Simulation summary

Crystal  Symmetry  Case  Theory  Remark  Result  observed
InGa₂Al₃P₆  Pm  +0.5% biaxial strain parallel to (010)  PBE  doubtful  electron effective mass 0.40 m0  -
CaAl₂ZrO₆  R32  -  MACE-MPA-0+D3(BJ) (machine-learned potential)  -  heat of formation -3.30 eV per atom  -
LaLuAl₂O₆  R32  -  PBEsol  -  minimum optical phonon frequency ω_min at the Γ point (imaginary modes negative) -124.3 1/cm  -
Ti3CN2  P21/m  -1% biaxial strain in the (001) plane  PET-OMat-S (machine-learned potential)  -  atomic volume 9.7 Å3/atom  -
Sr₃Mg₃N₄  P2/m  -  r2SCAN  -  heat of formation -0.68 eV per atom  -
CoIr  P6₃/mmc  -  SevenNet-0 (machine-learned potential)  not the ground state  heat of formation 0.07 eV per atom  -
ordered Ga₀.₂₅Al₀.₇₅As  P4̄m2  -  PET-OMAD-S (machine-learned potential)  -  atomic volume 22.9 Å3/atom  -
Hf₄ZrNbN₆  P3m1  +3% biaxial strain in (0001), no Poisson relaxation  r2SCAN  -  N(E) within ~0.4 eV of EF 0.325 states/eV per atom; strain-induced change in total energy 38.38 meV per atom; direction-averaged in-plane stress σip (positive for tension) 17.05 GPa  -
ordered Mg₀.₅Zn₀.₅Se  R3m  at 3 GPa  PBEsol  -  atomic volume 23.1 Å3/atom  -
Y₂PbZrO₆  R32  at the lattice parameters of Sc₂PbZrO₆  LAK  -  calculated electronic band gap 2.42 eV  -
KCoO₂  Cmme  +1% biaxial strain parallel to (001)  PET-OMat-S+D3(BJ) (machine-learned potential)  -  atomic volume 14.6 Å3/atom  unstrained KCoO2 (P4/nmm): volume = 14.36 Å³/atom (diffraction)
TiAl₃O₆  R3  +2.25% biaxial strain in (0001), no Poisson relaxation  LDA  -  magnetic moment 0.10 Bohr magnetons per atom  -
4H-Ag  P63/mmc  +0.75% uniaxial strain along [1-100]  SCC-DFTB (tight binding)  -  minimum optical phonon frequency ω_min at the Γ point (imaginary modes negative) 31.70 1/cm  -
corundum-type In₂O₃  R3̄c  +1.5% biaxial strain parallel to (0001)  PBEsol  -  electron effective mass 0.14 m0  unstrained In2O3 (cubic, Ia-3): electron mass = 0.3 m_e
YScO3  Pm-3m  -  PBE  -  energy relative to the P3m1 phase 395.2 meV per atom  -
ordered WS₁.₅Se₀.₅  P3̄m1  +1.2% biaxial strain parallel to (0001)  PBE+D3(BJ)  -  strain-induced change in total energy 4.486 meV per atom; direction-averaged in-plane stress σip (positive for tension) 3.256 GPa  -
TiSi  Cmmm  -  PBE  -  a-axis lattice constant 3.657 Å; cell length b 4.181 Å; lattice constant c 3.811 Å; density 4.329 g cm⁻³; mean distance to the closest neighbouring atom 2.641 Å; smallest first-neighbour distance of titanium 2.641 Å  TiSi (Pnma): density = 4.21 g/cm³ (X-ray)
ordered Mg₀.₅Zn₀.₅GeO₃  R3  -  LDA  -  electron effective mass 0.30 m0  -
InGa₂BN₄  Pm  -  optB88-vdW  doubtful: it includes the strain energy of another functional's geometry  heat of formation -0.45 eV per atom  -
TaCo  P6̄m2  -  r2SCAN  -  N(E) within ~0.2 eV of EF 0.922 states/eV per atom; average Fermi velocity 3.340 10⁵ m/s; electron spin polarization in an energy window around EF -26.84 %; maximum local spin moment 1.244 Bohr magnetons  -
HfGeSi₂S₈  P3m1  -  MACE-MPA-0 (machine-learned potential)  without LO-TO splitting  highest optical phonon frequency at Γ 489 1/cm  -
YInGa₂Al₂Sb₆  Cm  -  LDA  -  electron effective mass 0.07 m0  -
tetragonal GeO₂  -  -1.2% biaxial strain parallel to (001)  r2SCAN  -  calculated lowest direct bandgap 2.338 eV  unstrained GeO2 (rutile, P42/mnm): band gap = 4.6 eV (single crystal, spectroscopic ellipsometry)
CsMoO₃  Pm3̄m  -  PBEsol  -  atomic volume 13.1 Å3/atom  -